face-centered cubic Pt, (111) biaxial strain, ε = +2.4% by PET-OMAD-S (machine-learned potential) -> average volume per atom 15.3 Å³/atom; vs experimental value: unstrained Pt (Fm-3m): volume = 15.08 Å³/atom (diffraction)
Cu5FeSe6 (space group P3m1) by GGA-PBEsol -> average volume per atom 18.7 Å³/atom
Rb4IrAuC4 (space group P-3m1) by MACE-MPA-0 (machine-learned potential) -> formation energy from the elements 0.03 eV atom⁻¹
HfPdSe4 (space group P2/m) by LAK -> electronic density of states near the Fermi level (within about 0.2 eV) 0.122 states/eV per atom